TM run on WMoPtNi (space group Pmmm) finished: density of states within about 0.2 eV of the Fermi level = 0.893 states/eV per atom, mean Fermi velocity = 3.330 10⁵ m/s
DFT (PBEsol) run on alpha-aluminum fluoride finished: shear modulus (Hill average) = 62.57 GPa, Young's modulus (Hill average) = 124.3 GPa, elastic constant C11 = 110.5 GPa, elastic constant C12 = -41.03 GPa, elastic constant C13 = 29.06 GPa, elastic constant C33 = 169.3 GPa
SG4 run on Zr2N (space group P42/mnm) finished: density of states within about 0.4 eV of the Fermi level = 0.516 states/eV per atom
DFT (PBEsol) run on Na2ScO6Br (space group R-3) finished: formation energy = -1.3 eV/atom
MACE-MPA-0 (machine-learned potential) run on Ti4N5 (space group I4/m) finished: lowest optical phonon at the zone centre (negative if imaginary) = 116.2 cm⁻¹
DFT (PBEsol) run on MgCdS2 (space group R3m), under 3 GPa finished: calculated band gap = 2.0 eV
MACE-MPA-0 (machine-learned potential) run on chromium tetraboride (CrB4) (space group Immm), -0.8% axial strain in the [100] direction finished: volume = 7 Å³/atom [measured: unstrained CrB4 (Immm): volume 7.45 Å³/atom (diffraction)]
HSE06+D3 run on ZrAs2O6F2 (space group P-3m1), under 4 GPa finished: calculated band gap = 5.7 eV
PET-OMat-S (machine-learned potential) run on Rb2LiBi (space group Cmcm), (001)-plane biaxial strain: +2% finished: energy relative to the unstrained cell = 1.985 meV/atom, mean in-plane stress, positive in tension = 0.367 GPa
DFT-LDA run on TiNbCo10 (space group C2/m) (remark: doubtful: it includes the strain energy of another functional's geometry) finished: energy of mixing from TiCo5 and NbCo5 in the Cmmm structure = -0.053 meV/atom
HSE06 hybrid DFT run on RuAu3 (space group Pm-3m), lattice parameters set to RuPt3 values finished: lowest optical phonon at the zone centre (negative if imaginary) = 122.4 cm⁻¹
MACE-MPA-0 (machine-learned potential) run on Hf2TiAl (space group P4/mmm) finished: shear modulus (Hill average) = 54.89 GPa, Young's modulus (Hill average) = 144.4 GPa, elastic constant C11 = 171.5 GPa, elastic constant C12 = 110.8 GPa, elastic constant C13 = 114.9 GPa, elastic constant C33 = 154.0 GPa
HSE06+D3 run on TeS2 (space group C2), +6.75% shear strain between [001] and [010] finished: calculated band gap = 2.1 eV
RPA@r2SCAN run on AgAlS2 (space group R3m) finished: formation energy = -1.0 eV/atom
r2SCAN meta-GGA run on Heusler YAu2In (space group Fm-3m) (remark: without LO-TO splitting) finished: highest zone-center phonon = 147 cm-1
rVV10 run on HfSeTe (space group C2/m) finished: lowest optical phonon at the zone centre (negative if imaginary) = 52.40 cm⁻¹
HSE06 hybrid DFT run on In5P2AsBi2 (space group R3m) finished: volume = 31 Å³/atom
HISS run on Sr7CaN4 (space group R3m) finished: volume = 29 Å³/atom
DFT-LDA run on IrCd2 (space group Fm-3m) (remark: without LO-TO splitting) finished: highest zone-center phonon = 158 cm-1
DD-r2SCANH run on InGa4As2P3 (space group R3m) finished: calculated band gap = 1.6 eV
HSE06 hybrid DFT run on sodium selenoantimonate (Na3SbSe4) (space group I-42m) finished: volume = 33 Å³/atom [measured: Na3SbSe4 (I-43m): volume 26.38 Å³/atom (diffraction)]
SevenNet-0 (machine-learned potential) run on Ta2CuPdAl2 (space group C2/m) (remark: without LO-TO splitting) finished: highest zone-center phonon = 442 cm-1
HISS run on Zr3AlCN (space group P-3m1) finished: calculated band gap = 0.0 eV
MACE-MPA-0 (machine-learned potential) run on Mg3Ga2O6 (space group R3m), -2.4% biaxial strain in the (0001) plane, other dimensions held finished: energy relative to the unstrained cell = 15.29 meV/atom, mean in-plane stress, positive in tension = -9.382 GPa